Calculated properties

Compound & Symmetry & Case & Theory & Remark & Result & lab value \\
\hline
W2Se3Te & P-3m1, No. 164 & +5.4% shear strain between [1-100] and [11-20] & rVV10 & - & E_strain 13.12 meV per atom; shear stress τ 3.428 GPa & - \\
Mg2GeO4 & P-3m1 & +1% biaxial strain in the (0001) plane & PBE & - & average volume per atom 11.6 Å³ per atom & unstrained Mg2GeO4 (Fd-3m): volume = 10.01 Å³/atom (diffraction) \\
VBC & P-6m2, No. 187 & on the lattice of MoBC & LDA & - & near-Fermi-level density of states (DOS, window half-width ≈ 0.2 eV) 0.694 states/eV per atom; average band velocity magnitude at E_F 3.464 10⁵ m/s & - \\
SnSi3C2Ge2 & P3m1, No. 156 & - & TPSS & doubtful: it includes the strain energy of another functional's geometry & heat of formation 0.19 eV atom⁻¹ & - \\
W2Se3S & - & nanosheet, +1.2% biaxial strain in its plane & r2SCAN & doubtful & ionization potential 5.36 eV & - \\
Li2TiMoO6 & R3, No. 146 & +3% biaxial strain in the (11-20) plane, other dimensions held & PBE & doubtful & electron effective mass m* 2.79 m0 & - \\
gamma-Si3N4 & Fd-3m, No. 227 & - & PBE+D3(BJ) & - & total energy with respect to the P63/m structure 80.59 meV per atom & - \\
Mg3SeTe2 & P3m1 & - & SCAN & doubtful: it includes the strain energy of another functional's geometry & heat of formation -1.12 eV atom⁻¹ & - \\
BiIn2GaSe6 & R3, No. 146 & - & SevenNet-0 (machine-learned potential) & - & C44 6.99 GPa & - \\
MoW & Cmm2 & - & PW91 & - & near-Fermi-level density of states (DOS, window half-width ≈ 0.2 eV) 0.555 states/eV per atom & - \\
Zn8S7Se & P3m1, No. 156 & - & PBEsol & - & directionally averaged hole effective mass (harmonic mean) 0.422 m0 & - \\
GaAlSb2 & R3m & - & SevenNet-0 (machine-learned potential) & - & C44 15.67 GPa; ν_H 0.335; hardness (Vickers, empirical estimate) 2.541 GPa; isotropic aggregate V_P 3.804 km s⁻¹; S-wave velocity of the polycrystalline material 1.897 km s⁻¹; elastic Debye temperature θ_D 203.5 K & Al0.5Ga0.5Sb (alloy, F-43m): Knoop hardness = 335 kgf/mm² (polycrystal) \\
Sb2Te3 & R-3m, No. 166 & - & PET-MAD-S 1.6+D3(BJ) (machine-learned potential) & without LO-TO splitting & highest-frequency Γ mode without LO–TO splitting 179 cm⁻¹ & highest zone-centre phonon = 165 cm⁻¹ (rhombohedral, Raman spectroscopy) \\
cubic CsPbBr3 & Pm-3m, No. 221 & +1.5% shear strain between [110] and [001] & PBEsol+D3(BJ) & - & calculated energy gap 1.55 eV & - \\
NaMg4LaBi4 & P2/m, No. 10 & - & r2SCAN & - & directionally averaged hole effective mass (harmonic mean) 0.206 m0 & - \\
CoF3 & R-3c, No. 167 & - & PBE & doubtful & average volume per atom 11.9 Å³ per atom & volume = 12.09 Å³/atom (diffraction) \\